## NiCu2Zn (P4/mmm)
RPBE results
mean atomic volume: 12.4 A^3/atom
measured: volume 12.01 Å³/atom (diffraction)

## Zn5MgSe6 (R3, no. 146)
PBEsol results
m_h* (harmonic average over directions): 0.299 m₀

## In2HgSe4 (I-4, no. 82), +1.5% (001) biaxial strain
PET-MAD-S 1.6 (machine-learned potential) results
lowest zone-center optical phonon frequency (negative if imaginary): 40.32 cm-1

## PdFe (Pm-3m, no. 221)
r2SCAN results
remark: not the ground state
net magnetization: 1.77 μ_B/atom
measured: Fe0.5Pd0.5 (alloy, Fm-3m): saturation moment per atom 1.586 μB

## Al2Cu3Ni2 (R3m, no. 160), -3% (0001) biaxial strain
EAM (force field) results
remark: doubtful: it relaxed to a cell whose proportions differ from the given one's by over 8%
mean atomic volume: 12.3 A^3/atom

## Ti3NbSi2Ge2 (Pmmm, no. 47)
r2SCAN results
DOS within ~0.2 eV of E_F: 0.542 states/eV per atom

## V2OSeI2 (P4mm, no. 99)
LDA results
DOS within ~0.2 eV of E_F: 0.992 states/eV per atom
spin polarization P close to the Fermi level: 18.34 %
highest spin magnetic moment among all atomic sites: 1.558 Bohr magnetons

## Cr2PAs (P-6m2), at 4.5 GPa
optB88-vdW results
net magnetization: 1.05 μ_B/atom

## ScFeLa2O6 (R-3, no. 148)
CHGNet 0.3.0 (machine-learned potential) results
remark: without LO-TO splitting
highest Γ-point phonon frequency: 709 cm-1

## wurtzite AlN (P63mc)
PBEsol results
density: 3.253 g/cc
nearest-neighbor distance averaged over all atoms: 1.891 angstrom
lattice parameter a: 3.114 angstrom
c-axis lattice parameter: 4.984 angstrom
mean bond length between the Al site and its 4 nearest neighbours: 1.895 angstrom
measured: density 3.23 g/cm³ (typical polycrystalline ceramic), a = 3.112, c = 4.98 Å

## CoIrRuW (Pmmm, no. 47), -0.75% [100] uniaxial strain
MACE-MPA-0 (machine-learned potential) results
lowest zone-center optical phonon frequency (negative if imaginary): 114.1 cm-1

## AgSb2Au (Cmmm), at 4.5 GPa
PBE results
DOS within ~0.2 eV of E_F: 0.381 states/eV per atom
average electron speed at the Fermi level: 12.34 10⁵ m/s